1. Mo1 Si6 W2 [No. 21], (100)-plane biaxial strain: +0.8%: MACE-MPA-0 (machine-learned potential) atomic volume 13.6 Å³/atom
2. Cl4 Pb1 Sr1 [No. 166], under uniaxial strain of +4.5% in the [11-20] direction, other dimensions fixed: DFT (LDA) elastic strain energy 10.44 meV per atom, σ_uniaxial (tensile > 0) 2.701 GPa
3. La1 Sc1 [No. 123]: DFT (PBEsol) atomic volume 28.7 Å³/atom
4. Fe2 O3 Rb2 [No. 62]: PBE+U atomic volume 22.1 Å³/atom
5. Al1 As1 Ga1 N1 [No. 156], (0001)-plane biaxial strain: +0.8%: PET-MAD-S 1.6 (machine-learned potential) elastic strain energy 1.193 meV per atom, mean in-plane stress (negative in compression) 1.475 GPa
6. Hf2ZrS6 [P-3m1]: HSE06@PBE calculated minimum direct energy gap 2.729 eV
7. O2 Pb1 Se1 Zr1 [No. 123], P = 20 GPa: DFT (PBE) (remark: doubtful: the cells may differ in a second way, such as a distortion that only some of them made, so their differences needn't come from the stated change) electron band mass 0.17 m_0
8. ordered Sb2S1.5Se1.5 [No. 6], (001)-plane biaxial strain: +2.4%: PBE+D3(BJ) calculated minimum direct energy gap 0.901 eV; vs measured: Sb2S1.5Se1.5 (alloy, Pnma): band gap 1.33 eV (nanostructure, optical absorption)